compound; space group; case; method; remark; result; observed
NaLiRaSnS4; I-4; -; mBJ; -; electron effective mass 0.76 m_0; -
BaSrSbI; R3m; -; r²SCAN; -; mean atomic volume 43.3 Å3/atom; -
VSe2; P63mc; -; rev-vdW-DF2; -; mean atomic volume 19.7 Å3/atom; -
WS2; P-6m2; +0.75% biaxial strain in the (0001) plane; rev-vdW-DF2; -; mean atomic volume 18.8 Å3/atom; unstrained WS2 (R3m): volume 17.74 Å³/atom (diffraction)
ZnSnAsP; I2_12_12_1; +3.6% uniaxial strain along [100], other dimensions held; GW (G0W0 from r2SCAN); -; theoretical E_gap 0.87 eV; -
RaHg2P2; P-3m1; -; r2SCAN+rVV10; doubtful: it includes the strain energy of another functional's geometry; E_form -0.41 eV per atom; -
Ti2PtS6; P-3m1; on the lattice of Hf2PtS6; rev-vdW-DF2; -; theoretical E_gap 0.17 eV; -
FePt6Ni; P4/mmm; -1% biaxial strain in the (001) plane; GGA-PBEsol; -; magnetic moment per atom 0.60 Bohr magnetons per atom; -